PbFCl-type ZrOS was studied in DFT-PBE (remark: without LO-TO splitting), where its ω_max(Γ) equals 550 1/cm.
CsCl-type NiAl ((111) biaxial strain, ε = -1.6%) was studied in EAM (force field) (remark: without LO-TO splitting), where its ω_max(Γ) equals 347 1/cm.
trigonal Te [P3121, no. 152] (uniaxially strained by +2.25% along [1-100]) was studied in PET-OMAD-S (machine-learned potential) (remark: without LO-TO splitting), where its ω_max(Γ) equals 122 1/cm. When unstrained Te (P3221) is measured, the highest zone-centre phonon is 142 cm⁻¹ (Raman).
Within MACE-MPA-0 (machine-learned potential), HfWCSn [R3m] (remark: without LO-TO splitting) is found to have an ω_max(Γ) of 410 1/cm.
Within PET-MAD-S 1.6 (machine-learned potential), CsLiCrO4 [F-43m] (+3% biaxial strain in the (111) plane) (remark: without LO-TO splitting) is found to have an ω_max(Γ) of 925 1/cm.
An ultrathin sheet of GeSe (isotropic in-plane strain of +1.5%) was studied in PET-OMat-S (machine-learned potential) (remark: doubtful: it relaxed to a cell whose proportions differ from the given one's by over 8%; without LO-TO splitting), where its ω_max(Γ) equals 235 1/cm.
Within PBE+D3, AlBNAs [P-6m2] (remark: without LO-TO splitting) is found to have an ω_max(Γ) of 945 1/cm.
Within DFT-PBE, SbTe4 [P4/mcc] (on the lattice of NbTe4) (remark: without LO-TO splitting) is found to have an ω_max(Γ) of 148 1/cm.
Na5PH2 [P4/mmm, no. 123] was studied in PET-OMat-S+D3(BJ) (machine-learned potential) (remark: without LO-TO splitting), where its ω_max(Γ) equals 781 1/cm.
ordered Si0.5Ge0.5 [P3m1, no. 156] ((0001) biaxial strain, ε∥ = +1.5%, ε⊥ = 0) was studied in PET-OMAD-S (machine-learned potential) (remark: without LO-TO splitting), where its ω_max(Γ) equals 450 1/cm. Experiment gives Si0.5Ge0.5 (diamond-type random alloy, Fd-3m) a highest zone-centre phonon of 490 cm⁻¹ (film, 300 K, Raman scattering).
Within optB88-vdW, AsP3 [Cm, no. 8] (remark: without LO-TO splitting) is found to have an ω_max(Γ) of 424 1/cm.
Within PBE+D3(BJ), ordered In0.25Ga0.75Te [P3m1, no. 156] (at the lattice parameters of InGa3Se4) (remark: without LO-TO splitting) is found to have an ω_max(Γ) of 325 1/cm.
Within MACE-MPA-0 (machine-learned potential), HfZr3N4 [Pm-3m] (remark: without LO-TO splitting) is found to have an ω_max(Γ) of 452 1/cm.
Within PET-OMAD-S (machine-learned potential), ZnHgSeTe [Pmm2] (remark: without LO-TO splitting) is found to have an ω_max(Γ) of 186 1/cm.
Within DFT (LDA), 4H-SiC ((0001) biaxial strain, ε = +0.75%) (remark: without LO-TO splitting) is found to have an ω_max(Γ) of 911 1/cm. Experiment gives unstrained SiC (3C (zinc blende), F-43m) a highest zone-centre phonon of 797.5 cm⁻¹ (292 K, FTIR reflectance).
Within DFT-PBE, Pb3CdSSe3 [R3m, no. 160] (remark: without LO-TO splitting) is found to have an ω_max(Γ) of 203 1/cm.
InS [Fm-3m, no. 225] was studied in DFT-r2SCAN (remark: without LO-TO splitting), where its ω_max(Γ) equals 124 1/cm. In experiments on InS (Pnnm), the highest zone-centre phonon is 317.6 cm⁻¹ (single crystal, 300 K, Raman scattering).
CaSnO2 [P4mm, no. 99] was studied in SevenNet-l3i5+D3(BJ) (machine-learned potential) (remark: without LO-TO splitting), where its ω_max(Γ) equals 428 1/cm.
Within EAM (force field), Fe3Pt4Ni5 [Amm2, no. 38] (remark: without LO-TO splitting) is found to have an ω_max(Γ) of 272 1/cm.
In6As5N [P31m, no. 157] was studied in DFT (LDA) (remark: without LO-TO splitting), where its ω_max(Γ) equals 495 1/cm.
CsBa2PI2 [P-6m2, no. 187] was studied in PBE+D3 (remark: without LO-TO splitting), where its ω_max(Γ) equals 217 1/cm.
wurtzite InN [P63mc, no. 186] was studied in DFT-r2SCAN (remark: without LO-TO splitting), where its ω_max(Γ) equals 571 1/cm. In experiments on InN (F-43m), the highest zone-centre phonon is 457 cm⁻¹ (film, Raman scattering).
Within DFT-PBEsol, rock-salt SnS [Fm-3m] (remark: without LO-TO splitting) is found to have an ω_max(Γ) of 39 1/cm.
Within DFT-PBEsol, a sheet of ZnGeI6 (remark: without LO-TO splitting) is found to have an ω_max(Γ) of 188 1/cm.